[r2SCAN meta-GGA] triclinic Mn₈MgSi₁₀O₃₀ (space group P1): atomic volume = 11.5 Å3/atom
[r2SCAN meta-GGA] Zn5TeSe4 (space group I-4): clamped-ion permittivity ε_∞ computed with the r2SCAN functional = 6.72
[r2SCAN meta-GGA] SrRh2 (space group Fd-3m): density = 8.56 g/cm³, energy above the lowest-energy combination of other phases = -57 meV per atom, cohesive energy = 4.49 eV atom⁻¹, DOS at E_F = 0.77 per eV per atom; vs lab value: density 8.605 g/cm³ (Cu2Mg type (C15))
[r2SCAN+rVV10] monoclinic ordered TlTe₀.₂₅Se₀.₇₅ (space group C2/c): E_form = -0.30 eV atom⁻¹
[r2SCAN meta-GGA] rock-salt RbBr: bulk modulus K = 14 GPa; vs lab value: bulk modulus 13 GPa (rocksalt, 293 K)
[r2SCAN meta-GGA] LaRh3Si2 (space group Imma): atomic volume = 16.4 Å3/atom
[r2SCAN+rVV10] orthorhombic AlGaZnO₄ (space group Imma): E_form = -2.50 eV atom⁻¹
[AFQMC on the volume (with the RPA's size correction)] tetragonal GaTlTe₂ (space group I4/mcm): AFQMC bulk modulus = 28.3 GPa, equilibrium volume V_0 from auxiliary-field QMC = 30.67 Å3/atom, ΔV/V (AFQMC − DFT) = -3.4 %; vs lab value: volume 30.48 Å³/atom (diffraction)
[DFT-LDA] cubic InY₃N (space group Pm-3m), compare: mixture: V_0 (LDA) = 20.98 Å3/atom, E_f (LDA) = -1.231 eV atom⁻¹
[r2SCAN meta-GGA] triclinic CdAg₂SiTe₃Se (space group P1): atomic volume = 30.1 Å3/atom
[AFQMC on cohesion (against r2SCAN)] orthorhombic Al₅As₂PSe₃ (space group Pmm2): AFQMC correction to the cohesive energy = 0.07 eV atom⁻¹
[r2SCAN meta-GGA] triclinic ordered Hf₀.₇₅Zr₀.₂₅O₂ (space group P1), (1-11) surface plane (remark: may be polar): γ_surf = 1.64 J/m2